DFT results

With DFT-r2SCAN, we obtain for omega-titanium (uniaxial strain ε = -1.5% along [0001]) a calculated band gap of 0.00 eV. In experiments on unstrained Ti (P63/mmc), the band gap is 0 eV (a metal, no gap).
Calculations on MgLaNi2As2 [P-3m1] with HISS yield a calculated band gap of 0.00 eV.
With WC, we obtain for hexagonal hafnium digermanide [P6222] a calculated band gap of 0.00 eV. Experiment gives HfGe2 (Cmcm) a band gap of 0 eV (a metal, no gap).
With B3PW91, we obtain for orthorhombic AgCu2PS4 [Pmn21] ((001) plane strained biaxially by -1.6%) a calculated band gap of 2.79 eV.
Calculations on monoclinic NaLiZnGeSe4 [Pc] with r2SCAN50 yield a calculated band gap of 5.18 eV.
With r2SCAN+D3(BJ)-ATM, we obtain for monoclinic BiSb3O2Se4 [Cm] a calculated band gap of 0.71 eV.
Calculations on Sn2GeS5Se [P3m1] (on the lattice of Sn2PtS5Se) with r2SCAN+rVV10 yield a calculated band gap of 0.53 eV.
With optB86b-vdW, we obtain for orthorhombic TaPt [Cmcm] ((010) plane strained biaxially by -1.5%) a calculated band gap of 0.00 eV. As measured, unstrained TaPt (phase not stated) has a band gap of 0 eV (a metal, no gap).
With DFT-HSE06, we obtain for rhombohedral BeZnS2 [R3m] ((0001) plane strained biaxially by +1.6%) a calculated band gap of 4.05 eV.
Calculations on trigonal Pd2Sn3 [P-3m1] (constrained to the Pd2Ga3 lattice) with HISS yield a calculated band gap of 0.00 eV.
With DFT-HSE06, we obtain for orthorhombic WIrNiSi3 [Pmm2] a calculated band gap of 0.00 eV.
Calculations on MgBe2ZnS4 [P-42m] with evGW0@r2SCAN yield a calculated band gap of 4.92 eV.
With DFT-r2SCAN, we obtain for hexagonal Ru3Zn [P-6m2] ((10-10) plane strained biaxially by +1%) a calculated band gap of 0.00 eV.
Calculations on tetragonal TiAu2 [I4/mmm] with HISS yield a calculated band gap of 0.00 eV.
With HISS, we obtain for orthorhombic CuSnSb2 [Cmmm] a calculated band gap of 0.00 eV.
With DFT-r2SCAN, we obtain for BeZnCd4Se6 [Cm] a calculated band gap of 1.57 eV.